DFT results

Task: estimate the r2SCAN meta-GGA result for C15 ScIr₂ (space group Fd3̄m, No. 227).
Answer: heat of formation -0.8 eV atom⁻¹
In experiments on ScIr2 (Fd-3m), the formation enthalpy is -0.6872 eV/atom (powder, direct synthesis calorimetry).

Task: estimate the BLYP result for filled skutterudite EuRu₄Sb₁₂.
Answer: net magnetic moment μ 0.4 Bohr magnetons per atom
As measured, it has a saturation moment per atom of 0.429 μB (filled skutterudite, single crystal, printed per Eu).

Task: estimate the SCAN result for marcasite CrSb₂.
Answer: a 6.034 angstrom, b-axis length 6.902 angstrom and length of lattice vector c 3.305 angstrom
Experiment gives it a = 6.025, b = 6.871, c = 3.271 Å (powder, X-ray diffraction, on the paper's own axes).

Task: estimate the r2SCAN meta-GGA result for Mo2N (space group I41/amd).
Answer: isotropic shear modulus 92.0 GPa, Young's modulus (isotropic average) 252 GPa, effective isotropic Poisson ratio 0.369, C11 561 GPa, C12 159 GPa and C13 255 GPa
When Mo2N (fcc, Fm-3m) is measured, the Young's modulus is 401 GPa (film, nanoindentation).